Simulation summary

With DD-r²SCANH with spin-orbit coupling, we obtain for Rb₂CaSe₂O₆ (space group R-3m) a calculated bandgap of 7.72 eV. With r²SCAN+U, we obtain for ReMnBr₆ (space group Pnnm) (remark: the magnetic order is undecided) a net spin moment of 0.00 μB/atom. Calculations on Tl3BiO3 (space group P31m) with DFT-HSE06 yield a calculated bandgap of 2.45 eV. Calculations on Ti5CrSb2 (space group P-4m2) with DFT-r2SCAN yield a D_calc of 6.41 g/cm^3, an energy relative to competing phases of 70 meV/atom, an atomisation energy per atom of 4.36 eV/atom and a total density of states (TDOS) at EF of 1.07 per eV per atom. With DFT-r2SCAN, we obtain for Sr₃SiO₅ (tristrontium silicate) (space group I4/mcm) a net spin moment of 0.00 μB/atom. With DFT-r2SCAN, we obtain for BaKAs (space group P6₃/mmc) a ΔEf of -1.00 eV/atom. Calculations on PdNaKC₂ (space group P2₁/m) with DFT-r2SCAN yield a mean atomic volume of 20.8 Å3/atom. Calculations on Cu5Ti2I13 (space group P1) with r²SCAN+rVV10 yield a D_calc of 5.57 g/cm^3 and an atomisation energy per atom of 2.96 eV/atom. Calculations on Li3Ni8B6 (space group C222) with DFT-PBE yield a mean atomic volume of 10.2 Å3/atom. Calculations on CoFe₂ (space group I4/mmm) with DFT-r2SCAN yield a net spin moment of 2.48 μB/atom. Calculations on NbMnO₄ (space group I4₁md) with DFT-r2SCAN yield a calculated bandgap of 1.10 eV. With DFT-r2SCAN, we obtain for RbF3 (space group P213) a mean atomic volume of 19.8 Å3/atom. Calculations on Sn₆Ru₄Gd (space group I-42m) with DFT-r2SCAN yield a modulus of rigidity of 63 GPa and a Young modulus of 162 GPa. Calculations on Sc₂PbRb₃O₄ (space group P1) with a learned potential, harmonic, on a structure that the potential relaxed and DFT didn't yield a MLIP-predicted lowest ω_opt(Γ) (< 0 if imaginary) of 15 cm⁻¹, a MLIP highest zone-center phonon frequency without the non-analytical correction of 593 cm⁻¹, a MLIP-predicted frequency of the softest cell-doubling mode (negative for an unstable mode) of 5 cm⁻¹, an imaginary soft-mode frequency from an ML potential (most negative value, 0 if none) of 0 cm⁻¹, a maximum phonon frequency (machine-learning potential) of 630 cm⁻¹ and an average phonon frequency from a machine-learning interatomic potential of 252 cm⁻¹. Experimentally, WCr2O6 (P42/mnm) has a volume of 10.35 Å³/atom (diffraction). Calculations on inverse trirutile WCr₂O₆ with r²SCAN+rVV10 yield a mean atomic volume of 10.3 Å3/atom. With DFT-HSE06, we obtain for Ba₂RbF₅ (space group C2/c) a calculated lowest direct bandgap of 7.22 eV.